We ran PBE on MnFeB8 (P2/m) (+0.75% shear strain between [100] and [010]) and found that its largest spin moment on one atom is 0.504 μB, its energy relative to the unstrained cell is 0.265 meV/atom and its shear stress is 1.572 GPa.
We ran GLLB-SC on GaAlN2 (P3m1) (+2% biaxial strain in the (0001) plane, other dimensions held) and found that its calculated band gap is 3.48 eV.
When tetragonal ScP2S4I (P4/mmm, #123) is calculated with PET-MAD-S 1.6 (machine-learned potential) (remark: without LO-TO splitting), the top optical phonon is 347 cm⁻¹.
We ran MACE-MPA-0 (machine-learned potential) on trigonal Ta3Nb4TiC4 (P3m1, #156) and found that its lowest optical phonon at the zone centre (negative if imaginary) is 36.83 cm⁻¹.
When Ni is calculated with r2SCAN, the elastic constant C12 is 175.0 GPa, the elastic constant C44 is 145.6 GPa, the largest spin moment on one atom is 0.738 μB, the Poisson's ratio (Hill average) is 0.291, the longitudinal speed of sound in a polycrystal is 6.261 km/s and the transverse speed of sound in a polycrystal is 3.401 km/s. In experiments on it, the C12 is 147.3 GPa (cubic, single crystal, 298 K), the C44 is 124.2 GPa (fcc), the ordered moment is 0.62 μB (for Ni, neutron scattering), the Poisson's ratio is 0.31 (293 K), the longitudinal speed of sound is 6.04 km/s (polycrystal, 295 K) and the transverse speed of sound is 3 km/s (polycrystal, 295 K).
We ran PBE on rhombohedral NaYF4 (R-3m, #166) and found that its bulk modulus is 50 GPa.
When Y2Pt2PSb (R3m) is calculated with MACE-MPA-0 (machine-learned potential), the energy of formation is -1.09 eV per atom.
We ran PBE on a 2D form of HfPt2SSe5 (uniaxial Δa/a_0 = -1%, with a the shortest lattice vector) and found that its lattice constant a is 3.691 Å, its lattice constant b is 18.74 Å, its mean distance to the nearest neighbour is 2.522 Å, its height between the outermost atoms is 3.217 Å, its shortest distance from Hf to its first shell of neighbours is 2.517 Å and its longest distance from Hf to its first shell of neighbours is 2.765 Å.